## orthorhombic SrPd2Al10 in Cmcm
r²SCAN results
bandwidth of hyperbolic dispersion: 0.00 eV
absorptive part ε2 of the interband dielectric function averaged from 800 to 2500 nm: 69

## tetragonal Ca2Rh3PdGa4 in P-4m2
r²SCAN results
CIELAB lightness L*: 82
a* value: 0.00
CIELAB b*: 5
colour coordinate C* (CIELAB): 5

## Rb2IF5 in P-1
r²SCAN results
Rb 4p PDOS per atom integrated over occupied states: 6.0
band center ε_4p − E_VBM of occupied Rb states: -8.20 eV
I 5p PDOS per atom integrated over occupied states: 3.0
band center ε_5p − E_VBM of occupied I states: -3.22 eV
F 2p PDOS per atom integrated over occupied states: 5.6
band center ε_2p − E_VBM of occupied F states: -2.98 eV

## monoclinic CaSiO3 in C2/c
r²SCAN shifted to the HSE06 gap results
long-wavelength index of refraction: 1.66
electronic part of the relative permittivity (εel): 2.74
refractive index at 589 nm: 1.67
optical birefringence (λ → ∞): 0.039
Δn(589 nm): 0.040
constringence: 68
observed: CaSiO3 (wollastonite, P-1): refractive index 1.632 (at 589 nm, single listed value), size of the birefringence 0.014 (single crystal, at 589 nm)

## tetragonal Cr3Ni12In in P4/mmm
r²SCAN results
net magnetic moment μ: 0.4 μ_B/atom

## orthorhombic SrPd4Pt in Cmmm
r²SCAN results
rigidity modulus: 55.4 GPa
modulus of elasticity in tension: 146 GPa
Poisson's coefficient ν: 0.31
D_calc: 10.6 g cm⁻³
K: 129 GPa
AU: 0.12

## monoclinic CrTiSe4 in P2/m
r²SCAN+rVV10 results
cell volume per atom: 22 A^3/atom

## NaLaNiWO6 in P21/m
r²SCAN+U results
valence-band separation Ev1 − Ev2 within the VBM spin channel: 0.00 eV

## monoclinic MgNbO3F in C2/m
r²SCAN shifted to the HSE06 gap results
threshold energy for direct absorption of 1 per micrometer: 6.09 eV
computed absorption edge offset above Eg: 0.06 eV
threshold energy for direct absorption of 10 per micrometer: 6.29 eV
direct absorption coefficient at 589 nm: 0.00 per μm
ideal solar cell efficiency for a 0.5 μm thick absorber with direct absorption only: 0.0 %

## tetragonal CoIr5Ga4 in P4/mmm
r²SCAN results
absorptive part ε2 of the interband dielectric function averaged from 800 to 2500 nm: 28

## AgTa2S4 in P3m1
r²SCAN+rVV10 results
N(EF) including spin-orbit coupling: 0.35 per eV per atom

## monoclinic Na2CdThS4 in P2/m
r²SCAN results
valence-band separation Ev1 − Ev2: 0.34 eV

## orthorhombic CaYAu4 in Amm2
r²SCAN results
N(EF) including spin-orbit coupling: 0.51 per eV per atom

## triclinic FeAsO4 in P-1
r²SCAN+U results
formation energy from the elements: -1.5 eV atom⁻¹
observed: FeAsO4 (P21/c): formation enthalpy -899 kJ/mol, or -1.553 eV/atom (298.15 K, calorimetry)

## hexagonal TiTaCAs in P63mc
r²SCAN results
density of electronic states at εF: 0.20 per eV per atom

## monoclinic TiV4Fe in C2/m
r²SCAN results
largest spin magnetic moment in an atom-centered sphere: 1.86 Bohr magnetons

## Sr2MnCrO6 in P4/mmm
r²SCAN results
mean local plus induced spin moment per Mn atom: 2.88 Bohr magnetons
mean local plus induced spin moment per Cr atom: 1.89 Bohr magnetons

## tetragonal Li4Pt in I4/m
r²SCAN results
EFG tensor eigenvalue Vzz for Li: 0.12 ×10²¹ V/m²
quadrupole asymmetry parameter for lithium: 0.55
Li quadrupolar coupling magnitude: 0.112 MHz
highest ν_NQR(Li): 0.059 MHz

## monoclinic FePdCl5 in C2/c
r²SCAN+U+rVV10 results
electron effective mass m* along a direction tilted 2° from the reciprocal axis a*: 0.54 m_e
effective mass of electrons at an angle of 2° to the crystallographic c axis: 3.3 m_e

## hexagonal Mg10Ag3Ga3 in P-62m
r²SCAN results
mean Bader basin volume V_Bader of Mg: 7.8 Å3
mean Bader basin volume V_Bader of Ag: 40.2 Å3
mean Bader basin volume V_Bader of Ga: 39.5 Å3

## tetragonal MnGeON in P4/nmm
r²SCAN+rVV10 results
density of electronic states at εF: 0.011 per eV per atom

## tetragonal Sr5Ga2Bi in I4/mcm
r²SCAN results
Fermi-level DOS projected onto Sr 4d orbitals (per eV per Sr atom): 0.32
Fermi-level DOS projected onto Ga 4s orbitals (per eV per Ga atom): 0.011
Fermi-level DOS projected onto Ga 4p orbitals (per eV per Ga atom): 0.47
Fermi-level DOS projected onto Bi 6s orbitals (per eV per Bi atom): 0.003
Fermi-level DOS projected onto Bi 6p orbitals (per eV per Bi atom): 0.077

## tetragonal Ca2AgZn3Al4 in P-4m2
r²SCAN results
wavelength of the reflectance dip: 420 nm
reflectivity at the bottom of the spectral dip: 52 %

## rhombohedral Ba3Pt7Ag2 in R-3m
r²SCAN results
free-carrier plasma frequency: 2.68 eV
rms Fermi velocity ⟨v_F²⟩^(1/2): 3.72 ×10⁵ m/s
ρ0 × λ: 27.8 ×10⁻¹⁶ Ω m²
lowest Drude plasma frequency: 1.91 eV
maximum plasma frequency: 2.99 eV
ρ × λ (best axis): 23.3 ×10⁻¹⁶ Ω m²

## tetragonal CaCuSb2 in P4/nmm
r²SCAN results
reflectivity for light of wavelength 450 nm: 25 %
reflectivity for light of wavelength 550 nm: 46 %
reflectivity for light of wavelength 633 nm: 60 %
reflectivity for light of wavelength 650 nm: 62 %

## tetragonal YTi2Ga4 in I4/mmm
r²SCAN results
CIELAB lightness L*: 76
a* value: 0.00
CIELAB b*: 2
colour coordinate C* (CIELAB): 2

## monoclinic GdScBr6 in C2
r²SCAN+rVV10 results
energy above the ground-state hull: 19 meV/atom
cohesive energy per atom: 4.19 eV atom⁻¹
D_calc: 4.33 g cm⁻³

## RbK3Ag2As2 in Pm
r²SCAN+rVV10 shifted to the HSE06 gap results
computed absorption edge offset above Eg: 0.37 eV
threshold energy for direct absorption of 10 per micrometer: 2.39 eV
direct absorption coefficient at 589 nm: 0.45 per μm
ideal solar cell efficiency for a 0.5 μm thick absorber with direct absorption only: 17.5 %

## triclinic C9H10AsNO4 in P-1
r²SCAN+rVV10 results
N quadrupolar coupling magnitude: 3.00 MHz
highest ν_NQR(N): 2.66 MHz

## tetragonal Au2In in I4/mmm
r²SCAN results
N(EF) including spin-orbit coupling: 0.31 per eV per atom

## tetragonal Y2Pt4In3Ge in P-4m2
r²SCAN results
density of electronic states at εF: 0.30 per eV per atom

## TlHCO2 in Pnna
HSE06 results
computed Eg (direct): 4.41 eV
computed Eg^SOC: 4.18 eV
computed smallest same-k valence-to-conduction gap with SOC: 4.18 eV